First-principles data

alpha′-AlH₃ by HSE06 => computed largest spacing between adjacent energy levels near the Fermi level 4.070 eV, computed E_gap (HOMO-LUMO) 4.070 eV [experiment: AlH3 (R-3c): optical gap 3.72 eV (powder, UV-vis diffuse reflectance absorption edge)]
NiSe2V2O10 [P-1], neutral Ni-on-Se antisite, 30-atom cell by HSE12s => computed largest spacing between adjacent energy levels near the Fermi level 1.403 eV, computed E_gap (HOMO-LUMO) 1.403 eV, net spin magnetisation per cell 4 μ_B, largest local spin magnetic moment μ_spin 1.776 μ_B
magnesium gallium aluminum oxide (Mg₂Ga₃AlO₈) [R3m, No. 160], neutral V_O center (next to 1 Al and 3 Ga), 28-atom cell by SCAN0 => computed largest spacing between adjacent energy levels near the Fermi level 3.079 eV, computed E_gap (HOMO-LUMO) 3.079 eV
cesium vanadium fluoride (CsVF₃) [Pm3̄m, No. 221], neutral Hᵢ center, 30-atom cell by DD-r2SCANH => computed largest spacing between adjacent energy levels near the Fermi level 5.111 eV, computed E_gap (HOMO-LUMO) 5.111 eV, net spin magnetisation per cell 1 μ_B, largest local spin magnetic moment μ_spin 2.508 μ_B
monoclinic Cu₂SiS₃, vanadium at the Si position, 1 in 6 by HSE06 => computed largest spacing between adjacent energy levels near the Fermi level 0.956 eV, computed E_gap (HOMO-LUMO) 0.704 eV, net spin magnetisation per cell 1 μ_B, largest local spin magnetic moment μ_spin 1.317 μ_B [experiment: undoped Cu2SiS3 (Cc): band gap 2.56 eV (powder)]
Fr₂AsCl₅ [I4mm, No. 107], neutral V_Cl center (site 1 of 2), 32-atom cell by HSE06 => computed largest spacing between adjacent energy levels near the Fermi level 2.442 eV, computed E_gap (HOMO-LUMO) 2.442 eV, net spin magnetisation per cell 1 μ_B, largest local spin magnetic moment μ_spin 0.422 μ_B
AlGaAsSb [P1, No. 1] by HSE06 => computed largest spacing between adjacent energy levels near the Fermi level 1.011 eV, computed E_gap (HOMO-LUMO) 1.011 eV
WSTe [P1, No. 1] by HSE06 => computed largest spacing between adjacent energy levels near the Fermi level 0.898 eV, computed E_gap (HOMO-LUMO) 0.898 eV
La3YO6 [R-3], Zr substituting for La, 1 in 12 by r2SCAN => computed largest spacing between adjacent energy levels near the Fermi level 3.444 eV, computed E_gap (HOMO-LUMO) 0.553 eV
Zn₃HgS₃Te [Cm, No. 8], neutral V_Hg center, 32-atom cell by HSE06 (remark: doubtful) => computed largest spacing between adjacent energy levels near the Fermi level 0.349 eV, net spin magnetisation per cell 0.000 μ_B, largest local spin magnetic moment μ_spin 0.078 μ_B
rhombohedral beta-CuCNS, Co_Cu center, 25% Co by HSE06 => computed largest spacing between adjacent energy levels near the Fermi level 2.873 eV, computed E_gap (HOMO-LUMO) 2.873 eV, net spin magnetisation per cell 2 μ_B, largest local spin magnetic moment μ_spin 1.847 μ_B [experiment: CuCNS (β, R3m): optical gap 3.6 eV (p-type, absorption edge at 345 nm, diffuse reflectance)]
K₃SeO₄F [I4/mcm, No. 140], Cl_F center, 1 in 4 by r2SCAN => computed largest spacing between adjacent energy levels near the Fermi level 4.924 eV, computed E_gap (HOMO-LUMO) 4.924 eV
AlGa₂B₅N₈ [Pm, No. 6], neutral V_B center (site 2 of 5), 32-atom cell by HSE06 => computed largest spacing between adjacent energy levels near the Fermi level 2.706 eV, computed E_gap (HOMO-LUMO) 1.157 eV, net spin magnetisation per cell 1 μ_B, largest local spin magnetic moment μ_spin 0.493 μ_B
Al3PSb2 [Pm], neutral O interstitial, 48-atom cell by HSE06 => computed largest spacing between adjacent energy levels near the Fermi level 1.491 eV, computed E_gap (HOMO-LUMO) 1.491 eV
InGa3N4 [I-42m] by HSE12s => computed largest spacing between adjacent energy levels near the Fermi level 2.345 eV, computed E_gap (HOMO-LUMO) 2.345 eV [experiment: InGa3N4 (alloy, P63mc): band gap 2.55 eV (film, 105 nm, 295 K, optical transmission)]
BaNiO3 [P63mc], Hf substituting for Ba, 1 in 6 by HSE12 => computed largest spacing between adjacent energy levels near the Fermi level 2.519 eV, computed E_gap (HOMO-LUMO) 0.278 eV, net spin magnetisation per cell 2 μ_B, largest local spin magnetic moment μ_spin 0.888 μ_B
calcium aluminum selenide (Ca₂Al₂Se₅) [P3̄m1, No. 164], P_Se center (6-fold site), 1 in 20 by HSE06+D3(BJ) (remark: doubtful: the k-mesh, or the interpolation on it, may be too coarse) => computed largest spacing between adjacent energy levels near the Fermi level 1.223 eV, net spin magnetisation per cell 0.000 μ_B, largest local spin magnetic moment μ_spin 0.000 μ_B
Sr₃Li₄Ge₂N₆ [C2/m, No. 12], P_N center (5-fold site), 1 in 18 by SCAN0 => computed largest spacing between adjacent energy levels near the Fermi level 4.119 eV, computed E_gap (HOMO-LUMO) 4.119 eV
lithium ruthenium oxide (Li₃RuO₄) [P2/c, No. 13], neutral V_Li center (site 2 of 3), 32-atom cell by HSE06 => computed largest spacing between adjacent energy levels near the Fermi level 1.358 eV, computed E_gap (HOMO-LUMO) 1.358 eV, net spin magnetisation per cell 1 μ_B, largest local spin magnetic moment μ_spin 1.720 μ_B
Ca2AsH [Cmcm] by HSE06 => computed largest spacing between adjacent energy levels near the Fermi level 1.796 eV, computed E_gap (HOMO-LUMO) 1.796 eV
Ga5AlN4P2 [R3], B substituting for Ga (next to 4 N), 1 in 10 by HSE06 => computed largest spacing between adjacent energy levels near the Fermi level 1.549 eV, computed E_gap (HOMO-LUMO) 1.549 eV
scandium indium gallium nitride (Sc₃InGaN₅) [R3m, No. 160], Cd_In center, 1 in 4 by PBEsol => computed largest spacing between adjacent energy levels near the Fermi level 0.610 eV, computed E_gap (HOMO-LUMO) 0.000 eV
ilmenite-type ZnGeO3 [R-3] by r2SCAN+rVV10 => computed largest spacing between adjacent energy levels near the Fermi level 3.188 eV, computed E_gap (HOMO-LUMO) 3.188 eV
francium lithium mercury sulfide (FrLiHgS₂) [I4̄m2, No. 119], In_Hg center, 11.1% In by DD-RSH-CAM (remark: doubtful: the k-mesh, or the interpolation on it, may be too coarse) => computed largest spacing between adjacent energy levels near the Fermi level 1.881 eV, net spin magnetisation per cell 1 μ_B, largest local spin magnetic moment μ_spin 0.034 μ_B